compound	space group	system	expt.	theory	V/N [Å³/atom]
Ga3 Ni2	P3m1, no. 156	-	Ga3 Ni2 (P-3m1): volume 13.89 Å³/atom (diffraction)	DFT-r2SCAN	14
C2 Ta1 V1	I41/amd, no. 141	-	-	DFT-r2SCAN	10
As1 Ga1 O4	P21/c, no. 14	spin-unpolarized	As1 Ga1 O4 (P3121): volume 13.63 Å³/atom (293 K, diffraction)	r2SCAN+rVV10	12
La3 Lu3 Mo1 Sb2	P-62m, no. 189	-	-	DFT-PBEsol	28
ScAlN2	Pna21	-	-	r2SCAN+rVV10	12
La9C56	C2/m	-	-	r2SCAN+rVV10	11
ordered In0.5Al0.5F2	Cmcm, no. 63	-	-	DFT-r2SCAN	15
Al7 Ta4 Th2	R-3m, no. 166	-	-	DFT-r2SCAN	19
F3 Pb1	P42/m, no. 84	-	-	HSE06+D3	16
N7 Sc5 Ti4	R-3m, no. 166	-	-	DFT-r2SCAN	12
Al4 Rb5 Si4	Cmmm, no. 65	-	-	DFT-PBEsol	40
Ga1 Ge1 Na1 Se4	I-4, no. 82	-	-	r2SCAN+rVV10	27
F4 O3 Rb2 W1	Cmc21, no. 36	-	-	r2SCAN+rVV10	17
Pb2ZnTeF4	Pmn21	-	-	DFT-r2SCAN	20
LiOH·H2O	Pm, no. 6	-	LiH3O2 (C2/m): volume 7.59 Å³/atom (diffraction)	r2SCAN+D4	7
C1 In2 Nb2	P63/mmc, no. 194	-	-	r2SCAN+rVV10	18
Be1 Rb2 Se2 Si1 Te2	C2/c, no. 15	-	-	r2SCAN+rVV10	32
Cl6 Hf1 Zr2	Cm, no. 8	-	-	r2SCAN+rVV10	21
Tm3Ru	Pnma	-	-	DFT-r2SCAN	25
Lu15In4ZrN20	R3m	-	-	DFT-r2SCAN	13
Ag1 S8 V4	Cm, no. 8	-	-	DFT-r2SCAN	19
C3 Pd2 V4	R-3m, no. 166	-	-	DFT-r2SCAN	11
As2 Pd1	Pnnm, no. 58	-	As2 Pd1 (Pa-3): volume 17.87 Å³/atom (diffraction)	r2SCAN+rVV10	19
Li1 Nd1 Se2	R-3m, no. 166	-	-	r2SCAN+rVV10	25